According to r2SCAN meta-GGA, the (210) facet of orthorhombic niobium nickel silicide (NbNiSi) (No. 62) has an adsorption energy of whole NH3 in r2SCAN of -1.34 eV.
According to r2SCAN meta-GGA, the (11-1) surface of Ca2Ir2Si (C2/c) (slab: large) has an adsorption energy of H by r2SCAN of -0.86 eV, an adsorption energy of OH by r2SCAN of -1.84 eV and an adsorption energy of H less that of OH by r2SCAN of 0.97 eV.
According to the study of adsorption in HSE06+D4 (starting from r²SCAN+rVV10's structures), the (10-10) facet of wurtzite MgTe has an adsorption energy of CO by HSE06+D4 of -0.50 eV.
According to RPBE, the (111) facet of orthorhombic silver tin selenide (AgSn3Se4) (No. 65) has a surface energy of 0.1 J/m².
According to G0W0@r²SCAN (with r²SCAN's spin-orbit coupling added), rhombohedral AlSiTe (No. 166) has a theoretical least direct gap by G0W0 with spin-orbit coupling of 2.18 eV and a theoretical excess of the least direct gap over the band gap by G0W0 with spin-orbit coupling of 0.39 eV.
At the r2SCAN meta-GGA level, orthorhombic intermetallic SrNiAl4 (No. 63) shows a volume of 19 Å³ per atom.
According to HSE06 hybrid DFT, rhombohedral YScB2O6 (No. 148) has a theoretical least direct gap of 6.62 eV.
At the r2SCAN meta-GGA level, CuCdAlTe3 (Cc) shows a density of 5.45 g/cm³, an energy above competing phases of 17 meV/atom and a cohesive energy of 3.02 eV/atom.
At the r2SCAN meta-GGA level, cubic zirconium titanium oxide (Zr3TiO) (No. 221) shows a shear modulus of 75 GPa and a Young's modulus of 190 GPa.
According to r2SCAN meta-GGA, the (113) facet of tetragonal intermetallic LaZrPd6 (No. 123) has a surface energy of 1.6 J/m².
According to r²SCAN (on a learned potential's structures, which DFT didn't relax again where its forces were small, with any size correction from that potential's own relaxations), rhombohedral calcium molybdenum oxide (Ca3MoO6) (No. 148) has a migration barrier for interstitial H along the easiest path of 0.978 eV.
At the r²SCANh level, tetragonal NbO5As (No. 85) shows a volume of 13 Å³ per atom.
According to r2SCAN meta-GGA, triclinic TaZn16Si15O48 (No. 1) has a bulk modulus of 83 GPa.
According to a hydrogen-like model (on r²SCAN's band mass), an interstitial nitrogen atom in enargite-type Cu3PSe4 (remark: a hydrogen-like estimate) has a defect's acceptor level, above the valence-band top of 0.04 eV and a defect's deepest level, from the nearer band edge of 0.04 eV.
At the r2SCAN meta-GGA level, the (010) facet of orthorhombic intermetallic Sc2ZrCo (No. 63) (non-spin-polarized) shows a surface energy of 1.3 J/m².
According to HSEsol, tetragonal lead aluminum telluride (PbAl2Te4) (No. 125) has a magnetic moment of 0.0 μB per atom.
At the DFT-LDA level, orthorhombic calcium indium nitride (Ca2InN) (No. 63) shows a density of 4.25 g/cm³, an energy above competing phases of -18 meV/atom and a states at Fermi level of 0.31 per eV per atom. When Ca2InN (orthorhombic) is measured, the density is 3.915 g/cm³ (single crystal, 160 K, X-ray density from lattice parameters).
According to r²SCAN+rVV10, tetragonal copper cadmium indium sulfide (CuCd2InS4) (No. 121) has a formation energy of -0.7 eV per atom.
According to r2SCAN meta-GGA, cubic Sc2O3 (Ia-3) (no spin) has a density of 3.85 g/cm³ and a cohesive energy of 7.17 eV/atom. Measurements on Sc2O3 (Ia-3) find a cohesive energy of 7.03 eV per atom (with the zero-point motion left in, extrapolated to 0 K, from enthalpies of formation and atomisation). Measurements on Sc2O3 (cubic, Ia-3) find a density of 3.86 g/cm³ (293 K).
At the r2SCAN meta-GGA level, orthorhombic potassium zinc arsenide (K2Zn5As4) (No. 63) shows a magnetic moment of 0.0 μB per atom.
At the DD-RSH-CAM with spin-orbit coupling level, rhombohedral TiBaO3 shows a theoretical excess of the least direct gap over the band gap by DD-RSH-CAM of 0.27 eV.
At the PBE0 level, monoclinic magnesium cadmium selenide (Mg2CdSe3) (No. 9) shows a volume of 27 Å³ per atom.
According to HSE06 hybrid DFT, Mg3Si4O10(OH)2 (P-1) has a theoretical band gap of 7.3 eV.
According to r²SCAN+rVV10, monoclinic Sc3SbSe2 (No. 15) has an elongation of the equilibrium shape of 1, a flatness of the equilibrium shape of 1, a mean surface energy of the equilibrium shape of 0.631 J/m², a formation energy of a 5 nm particle of -1.462 eV per atom and a sphericity of the equilibrium shape of 0.81.
At the HSE06 hybrid DFT level, Ca2MgAsN (P21/m) shows a theoretical least direct gap of 1.78 eV and a theoretical band gap with spin-orbit coupling of 1.77 eV.
At the r²SCAN+rVV10 level, Ba3GeO4 (Pmn21) shows a formation energy of -2.5 eV per atom.
According to r2SCAN meta-GGA, triclinic WNb4In3Bi8O28 (No. 1) has a volume of 14 Å³ per atom.
At the r²SCAN+rVV10 level, Ag2ZnGeS4 (Pmn21) shows a volume of 21 Å³ per atom.
According to r2SCAN meta-GGA, the (110) surface of Co2TiGe (Fm-3m) has a surface energy of 2.2 J/m².
At the the RPA on two polymorphs (on r²SCAN's orbitals) level, rock-salt BaO (Fm-3m) shows an energy above the other structure by the RPA of -28 meV per atom.
According to r²SCAN+rVV10, tetragonal hafnium tin antimonide (Hf2SnSb3) (No. 115) has a magnetic moment of 0.0 μB per atom.
According to r2SCAN meta-GGA, the (0001) facet of rhombohedral gallium aluminum oxide (GaAlO2) (No. 166) has a work function of 4.2 eV.